formula; symmetry; system; method; result; expt.
PbSi5N8; R-3m, rhombohedral; -; GFN1-xTB (tight binding); "shear modulus (Hill average) 157.1 GPa; Young's modulus (Hill average) 377.2 GPa; elastic constant C11 422.2 GPa; elastic constant C12 97.30 GPa; elastic constant C13 106.4 GPa"; -
GaBP2; R3m; -; PET-MAD-S 1.6 (machine-learned potential); "shear modulus (Hill average) 81.06 GPa; Young's modulus (Hill average) 196.7 GPa; elastic constant C11 218.7 GPa; elastic constant C12 53.23 GPa; elastic constant C13 52.53 GPa; elastic constant C33 280.6 GPa"; -
ordered As2S1.5Te1.5; P2/m, monoclinic; -; PBE+D3(BJ); "shear modulus (Hill average) 27.33 GPa; Young's modulus (Hill average) 67.46 GPa"; -
SrNb2C2; P2/m; -; SevenNet-l3i5 (machine-learned potential); "shear modulus (Hill average) 20.33 GPa; Young's modulus (Hill average) 57.06 GPa; Poisson's ratio (Hill average) 0.404; longitudinal speed of sound in a polycrystal 4.778 km/s; transverse speed of sound in a polycrystal 1.921 km/s; elastic Debye temperature 247.5 K"; -
TaNiSi2; Pmn21, orthorhombic; -; PET-OMat-S (machine-learned potential); "shear modulus (Hill average) 52.06 GPa; Young's modulus (Hill average) 142.4 GPa; Poisson's ratio (Hill average) 0.367; longitudinal speed of sound in a polycrystal 5.204 km/s; transverse speed of sound in a polycrystal 2.384 km/s; elastic Debye temperature 336.7 K"; -
GdFeCoGe2; I-4m2, tetragonal; -; SevenNet-l3i5 (machine-learned potential); "shear modulus (Hill average) 48.60 GPa; Young's modulus (Hill average) 128.6 GPa; elastic constant C11 182.7 GPa; elastic constant C12 79.39 GPa; elastic constant C13 98.38 GPa; elastic constant C33 169.2 GPa"; -
PbAs2O6; P-31m, trigonal; -; PET-OMat-S (machine-learned potential); "shear modulus (Hill average) 55.34 GPa; Young's modulus (Hill average) 142.9 GPa; elastic constant C11 252.5 GPa; elastic constant C12 101.8 GPa; elastic constant C13 56.64 GPa; elastic constant C33 147.1 GPa"; -
TaNb5C6; Pmm2, orthorhombic; -; PET-OMAD-S (machine-learned potential); "shear modulus (Hill average) 113.4 GPa; Young's modulus (Hill average) 297.2 GPa"; -
h-ScN; P63/mmc; started as wurtzite; PET-OMat-S+D3(BJ) (machine-learned potential); "shear modulus (Hill average) 74.82 GPa; Young's modulus (Hill average) 194.9 GPa; elastic constant C11 229.2 GPa; elastic constant C12 164.1 GPa; elastic constant C13 83.96 GPa; elastic constant C33 363.7 GPa"; -
W3MoSi8; P2/m; -; PET-OMat-S (machine-learned potential); "shear modulus (Hill average) 158.6 GPa; Young's modulus (Hill average) 380.6 GPa"; -
In3P2As; C2221; -; PET-OMat-S (machine-learned potential); "shear modulus (Hill average) 29.76 GPa; Young's modulus (Hill average) 75.42 GPa; highest zone-centre vibration of the computed cell 306.1 cm⁻¹; energy relative to the C222 order -1.064 meV/atom; Poisson's ratio (Hill average) 0.267; Vickers hardness (empirical estimate) 4.493 GPa"; -
ordered Mg0.5Cd0.25Zn0.25Se; R-3m, rhombohedral; -; GGA-PBEsol; "shear modulus (Hill average) 32.38 GPa; Young's modulus (Hill average) 84.19 GPa; elastic constant C11 114.4 GPa; elastic constant C12 51.40 GPa; elastic constant C13 44.31 GPa"; -
diamond cubic silicon; -; -; GGA-PBE; "shear modulus (Hill average) 64.28 GPa; Young's modulus (Hill average) 154.8 GPa; elastic constant C11 153.3 GPa; elastic constant C12 54.15 GPa; elastic constant C44 76.46 GPa"; shear modulus = 63.7 GPa (300 K), Young's modulus = 161 GPa (polycrystal, approximate value), C11 = 165.8 GPa (single crystal, 300 K), C12 = 63.94 GPa (single crystal, 300 K), C44 = 80 GPa (cubic)
ordered Sn0.5GeSi1.5N4; Pm, monoclinic; -; PET-OMat-S (machine-learned potential); "shear modulus (Hill average) 74.35 GPa; Young's modulus (Hill average) 191.8 GPa; Poisson's ratio (Hill average) 0.290; Vickers hardness (empirical estimate) 11.23 GPa; longitudinal speed of sound in a polycrystal 7.506 km/s; transverse speed of sound in a polycrystal 4.085 km/s"; -
Cd5ZnS3Se3; P3m1, trigonal; -; Stillinger-Weber (force field); "shear modulus (Hill average) 36.64 GPa; Young's modulus (Hill average) 91.57 GPa; elastic constant C11 113.3 GPa; elastic constant C12 36.56 GPa; elastic constant C13 32.99 GPa; elastic constant C33 116.5 GPa"; -
zincblende gallium(III) arsenide; -; -; BLYP; "shear modulus (Hill average) 38.07 GPa; Young's modulus (Hill average) 91.72 GPa; elastic constant C11 88.49 GPa; elastic constant C12 33.43 GPa; elastic constant C44 47.29 GPa"; shear modulus = 46.6 GPa, Young's modulus = 123 GPa, C11 = 118.8 GPa (single crystal, 293 K, ultrasonic), C12 = 53.8 GPa (cubic, single crystal), C44 = 59.4 GPa (zinc blende)